DFT results

Calculations on tetragonal Cd2HgS3 (I-4m2) (biaxial ε_∥ = +1%, (001) plane) with r2SCAN meta-GGA yield a unit-cell edge length a of 4.220 Å, a lattice parameter c of 17.38 Å, a ρ of 5.596 g/cc, a mean nearest-neighbour distance of 2.555 Å, a d_min(Cd–first shell) of 2.551 Å and a largest Cd–ligand distance in the first coordination shell of 2.554 Å.
With PET-OMat-S (machine-learned potential), we obtain for orthorhombic In2GaSb3 (Imm2) (in the In2AlSb3 lattice) a Hill shear modulus of 19.37 GPa, a Hill-averaged Young's modulus of 49.59 GPa, a Poisson's ratio (Voigt–Reuss–Hill average) of 0.280, a longitudinal sound velocity v_l (polycrystalline) of 3.437 km/s, a S-wave velocity of the polycrystalline material of 1.899 km/s and a θ_D from elastic constants of 194.0 K.
Calculations on CuGa5Te8 (P-42m) with PBE+D3(BJ) yield a calculated smallest direct gap of 0.312 eV.
When unstrained AgCl (Fm-3m) is measured, the electron mass is 0.302 m_e. Calculations on rock-salt silver(I) chloride (Fm-3m) (-1.5% [110] uniaxial strain) with PBEsol+D3 yield an average electron effective mass of 0.25 mₑ.